DFT results

At the DFT (r2SCAN) level, tetragonal Gd-Zn compound Gd₂Zn [I4/mmm] shows an average energy of a set of vacancies of 1.64 eV.
At the DFT (r2SCAN) level, a (013)-oriented surface of orthorhombic LiAlTiO₄ (lithium aluminum titanium oxide) [Imma] shows an E_surf of 1.5 J m-2.
According to r2SCAN+rVV10, rhombohedral BiGaTe₂ (bismuth gallium telluride) [R3m] has a bulk elastic modulus of 25 GPa.
At the DFT (r2SCAN) level, orthorhombic potassium isocyanate [Ima2] shows a position of the hole polaron level relative to the valence band edge of 1.83 eV and a stabilisation energy of the self-trapped hole relative to the delocalised hole of 0.73 eV.
According to a hydrogen-like model (on r2SCAN+rVV10's band mass), copper in an interstitial position in tetragonal PbSnTe₂ (lead tin telluride) [P4/mmm] (remark: a hydrogen-like estimate) has a donor depth below Ec of 0.00 eV and a trap depth of the deepest defect level, relative to the nearest band edge of 0.00 eV.
At the DFT (r2SCAN) level, tetragonal Mo-Zn-Al compound MoZnAl₂ [I4/mmm] shows a volume per atom of 15 Å³ per atom.
At the DFT (r2SCAN) level, HgCdTe2 [P-4m2] (remark: without spin-orbit coupling) shows a calculated band gap of 0.3 eV.
At the r2SCAN+U+rVV10 level, monoclinic Li₃CrV₂O₆ (lithium chromium vanadium oxide) [C2/m] shows a magnetic moment per atom of 0.0 μB/atom.
In experiments on SnGeS3 (P21/c), the band gap is 2.23 eV. At the hybrid DFT (HSE06) level, monoclinic SnGeS₃ [P2₁/c] shows a calculated Eg (direct) of 2.34 eV.
According to hybrid DFT (HSE06), orthorhombic BaCaSi (barium calcium silicide) [Pnma] has a calculated Eg (direct) of 0.64 eV and a calculated Eg^SOC of 0.64 eV.
According to r2SCAN+D4, the (001) monoclinic TaTeS surface [P2₁/m] has a workfunction of 5.3 eV.
At the DFT (r2SCAN) level, Mn2FeGa3 [Cmce] shows a magnetic moment per atom of 0.0 μB/atom.
At the HSE06 with spin-orbit coupling where it matters, at 300 K level, orthorhombic Ag₃PSe₄ [Pmn2₁] shows a m*_DOS,h (HSE06) of 2.30 m₀.
According to DFT (r2SCAN), hexagonal YHf₃N₄ (yttrium hafnium nitride) [P6₃/mmc] (remark: +1.48 eV and −0.83 eV on other faces) has a difference in adsorption energies (H minus N) at the r²SCAN level of -0.021 eV.
At the DFT (r2SCAN) level, the (10-11) rhombohedral Ca-Ag-Al compound Ca₃Ag₂Al₇ surface [R-3m] (remark: on (10−11), next to Al and Ca) shows an EFS(H₂ dissociation, adjacent fragments, r²SCAN) of -0.72 eV.
According to DFT (r2SCAN), hexagonal InAlO₃ (indium aluminum oxide) [P6₃/mmc] has a calculated Eg (direct) of 3.36 eV.